At the HSE06 level, Cs3As2 in C2/c shows a calculated band gap of 0.25 eV.
According to r²SCAN+rVV10, Sn2O3 in C2/m has a bulk over shear modulus of 1.30, a longitudinal sound speed of 3.60 km/s, a transverse sound speed of 2.22 km/s, a mean sound speed of 2.45 km/s, a Debye temperature of 292 K and a minimum lattice thermal conductivity of 0.72 W/(m K).
At the r2SCAN level, Ca2Ni3PtP4 in P-4m2 shows a calculated band gap with spin-orbit coupling of 0.00 eV.
At the r²SCAN+U+rVV10 level, HgVBr2 in P2/c shows a nearest neighbours (V–Br) of 2.63 Å and a nearest neighbours (Hg–Hg) of 3.70 Å.
According to r2SCAN, monoclinic TlCoRhSe3 in P21/m has a calculated band gap of 0.19 eV.
At the r2SCAN level, tetragonal AgMgAsO4 in I-4 shows an electron mass (in the ab plane) of 0.44 m_e and an electron mass (along c) of 0.43 m_e.
At the r²SCAN+U level, monoclinic TlCu2F4 in C2/c shows an energy above hull of 98 meV/atom, a density of 6.53 g/cm³ and a formation energy with spin-orbit coupling of -1.660 eV/atom.
At the HSE06 level, orthorhombic CaAg2Bi2 in Cmcm shows a calculated band gap with spin-orbit coupling of 0.00 eV.
At the r2SCAN level, tetragonal CeNiAsO in P4/nmm shows a volume of 16.3 Å³/atom.
According to r2SCAN, rhombohedral potassium hexahydroxostannate in R-3 has a volume of 10.4 Å³/atom. Experiment gives it a volume of 10.55 Å³/atom (diffraction).
According to r2SCAN, orthorhombic TmCd3 in Cmcm has an electrons per atom (filled shells, Tm 5d) of 2.8, a band centre from the Fermi level (filled shells, Tm 5d) of -1.75 eV, an electrons per atom (filled shells, Cd 4d) of 10 and a band centre from the Fermi level (filled shells, Cd 4d) of -9.16 eV.
At the r²SCAN+U level, cubic Li6CoCl8 in Fm-3m shows a mean Bader basin volume (Li) of 3.6 Å³, a mean Bader basin volume (Co) of 10.4 Å³ and a mean Bader basin volume (Cl) of 29.4 Å³.
According to r²SCAN + spin-orbit coupling, Cu2SiS3 in Imm2 has a valence spin splitting of 3 meV, a valence spin splitting coefficient α of 0.12 eV Å and a conduction spin splitting of 0.00 meV.
At the r2SCAN level, orthorhombic LiHgPu2O8 in Cmmm shows a magnetisation of 0.21 T.
At the r2SCAN level, orthorhombic SmCrS3 in Pnma shows a mean Bader basin volume (Sm) of 16.9 Å³, a mean Bader basin volume (Cr) of 9.6 Å³ and a mean Bader basin volume (S) of 22.4 Å³.
At the r2SCAN level, monoclinic nickel antimony sulfide in P21/c shows a resistivity times mean free path along worst axis of 36.9 ×10⁻¹⁶ Ω m².